Computed values

| crystal | space group | functional | result | experimental value |
|---|---|---|---|---|
| ZnP2 | Pna21 | r2SCANh | volume 19.7 Å³ per atom | ZnP2 (P41212): volume = 19.99 Å³/atom (diffraction) |
| Pt3In4 | P4/mmm, tetragonal | r2SCAN meta-GGA | net moment 0.00 μB per atom | - |
| LiPt2Cu | P63/mmc, hexagonal | phonons alone in r2SCAN, at 300 K | mean free path of electrons at 300 K in r2SCAN 22.0 nm | - |
| LaPdSn3 | I4mm, tetragonal | r2SCAN+rVV10 | density 7.88 g/cm³; energy above competing phases 54 meV/atom; cohesive energy 4.49 eV/atom; states at Fermi level 0.24 per eV per atom | - |
| WReFe | P3m1, trigonal | r2SCAN meta-GGA | root-mean-square Fermi velocity 6.53 10⁵ m/s; excess of the majority spin's squared plasma frequency over the minority's -4.2 eV² | - |
| MgRh2In | Fm-3m, cubic | phonons alone in r2SCAN, at 300 K | mean free path of electrons at 300 K in r2SCAN 35.0 nm | - |
| LiCdBS3 | P-6, hexagonal | G₀W₀@r2SCAN (with r2SCAN's spin-orbit coupling added) | calculated least direct gap by G0W0 with spin-orbit coupling 2.29 eV; calculated excess of the least direct gap over the band gap by G0W0 with spin-orbit coupling 0.00 eV | - |
| LiCaF3 | Pm-3m, cubic | r2SCAN meta-GGA | density 3.42 g/cm³; energy above competing phases 158 meV/atom; cohesive energy 4.92 eV/atom | - |